- L12 La3In (Pm-3m), +2% biaxial strain in the (110) plane: GGA-PBE (remark: without LO-TO splitting) top zone-centre optical mode 100 cm⁻¹
- wurtzite AlAs: GGA-PBE (remark: without LO-TO splitting) top zone-centre optical mode 349 cm⁻¹; vs observed: AlAs (zinc blende, F-43m): highest zone-centre phonon = 363 cm⁻¹ (Raman)
- Ge2Si (I-4m2, no. 119), (110) plane strained biaxially by +2%: PET-MAD-S 1.6 (machine-learned potential) (remark: without LO-TO splitting) top zone-centre optical mode 391 cm⁻¹
- Pd4FePt3 (I4/mmm, no. 139): PET-OMat-S (machine-learned potential) (remark: without LO-TO splitting) top zone-centre optical mode 219 cm⁻¹